First-principles data

compound & symmetry & system & theory & volume [Å³/atom] & observed \\
\hline
NaZnBO$_3$ & C2/c, monoclinic & - & DFT-r2SCAN & 10.0 & - \\
InGa$_2$N$_3$ & Cm, monoclinic & -2% [010] uniaxial strain & PET-MAD-S 1.6 (machine-learned potential) & 12.5 & - \\
hexagonal WN & P$\bar{6}$m2, hexagonal & - & DFT-PBEsol & 10.1 & volume 10.23 Å³/atom (diffraction) \\
PdAu5Sn2 & Pmm2 & - & PET-OMat-S (machine-learned potential) & 19.0 & - \\
W$_2$N & R$\bar{3}$m, rhombohedral & - & DFT-PBE & 12.3 & - \\
wurtzite InSb & - & initial space group Cmc21 & r2SCAN+SOC & 35.2 & InSb (F-43m): volume 33.85 Å³/atom (diffraction) \\
Co$_2$NI & P3m1, trigonal & - & MACE-MPA-0 (machine-learned potential) & 16.2 & - \\
NbP2 & I4/mmm & - & MACE-MPA-0 (machine-learned potential) & 14.3 & - \\
FeCoPt & C2/m, monoclinic & biaxially strained by +2% in the (100) plane & MACE-MPA-0 (machine-learned potential) & 13.5 & - \\
InSbSeTe2 & C2/m & - & DFT (LDA) & 28.6 & - \\
ordered CdS$_{0.25}$Se$_{0.25}$Te$_{0.5}$ & P3m1, trigonal & - & DFT-PBE & 32.0 & - \\
CuO & P63mc & - & DFT-r2SCAN & 11.1 & CuO (C2/c): volume 10.13 Å³/atom (diffraction) \\
ordered Hg$_{0.5}$Zn$_{0.5}$S$_{0.625}$Se$_{0.375}$ & Cm, monoclinic & - & Stillinger-Weber (force field) & 23.5 & - \\
Zr$_3$Sn & Fm$\bar{3}$m, cubic & - & DFT-r2SCAN & 22.1 & Zr3Sn (Pm-3n): volume 22.31 Å³/atom (diffraction) \\
Ta$_2$O$_5$ & Pbam, orthorhombic & - & MACE-MPA-0 (machine-learned potential) & 17.4 & Ta2O5 (Pmmm): volume 12.73 Å³/atom (diffraction) \\
RuWO$_5$ & Pmma, orthorhombic & - & PET-OMat-S (machine-learned potential) & 11.8 & - \\
HfZrPdAl & F-43m & - & DFT-PBEsol & 17.9 & - \\
Al & Im-3m & - & DFT-PBEsol & 16.6 & Al (Fm-3m): volume 16.60 Å³/atom (diffraction) \\
anhydrite (CaSO4) & Cmcm & - & DFT (LDA) & 12.0 & volume 12.63 Å³/atom (diffraction) \\
SrSnO$_3$ & Imma, orthorhombic & +0.8% [100] uniaxial strain & rigid-ion Morse (force field) & 13.4 & unstrained SrSnO3 (Pnma): volume 13.13 Å³/atom (diffraction) \\
CrSi$_2$ & P6$_4$22, hexagonal & at a pressure of 4.5 GPa & DFT-PBE & 11.6 & CrSi2 (P6422) at ambient pressure: volume 12.02 Å³/atom (diffraction) \\
YNbO$_4$ & P$\bar{4}$m2, tetragonal & at a pressure of 5 GPa & DFT-r2SCAN & 11.2 & YNbO4 (C2/c) at ambient pressure: volume 12.22 Å³/atom (diffraction) \\
4H-SiC & - & +2.4% [1$\bar{1}$00] uniaxial strain & non-SCC DFTB (tight binding) & 10.8 & unstrained SiC (27-layer polytype, R3m): volume 10.34 Å³/atom (diffraction) \\
HfTiS4 & I-4m2 & +1% biaxial strain in the (100) plane & PET-OMat-S (machine-learned potential) & 22.7 & - \\
In4As3Sb & Pc & - & PET-OMat-S (machine-learned potential) & 31.3 & - \\
ZnSnSeTe & P-6m2 & - & rev-vdW-DF2 & 34.1 & - \\
Mn$_2$NiAgSb$_2$ & R3m, rhombohedral & - & DFT-PBEsol & 18.8 & - \\
monoclinic Ba$_2$BiTaO$_6$ & - & biaxially strained by -0.5% in the (001) plane & DFT-PBEsol & 15.5 & - \\
TlGaSeTe & P3m1, trigonal & biaxially strained by -1.2% in the (0001) plane & PET-OMat-S+D3(BJ) (machine-learned potential) & 29.7 & - \\
ordered Sn$_{1.5}$Ge$_{0.5}$C & Cm, monoclinic & - & rSCAN & 19.6 & - \\
SnSi$_2$Ge$_3$ & Cm, monoclinic & chemically ordered, Imm2 & DFT-PBEsol & 23.4 & - \\
RbLaZr2O6 & Amm2 & - & MACE-MPA-0 (machine-learned potential) & 14.9 & - \\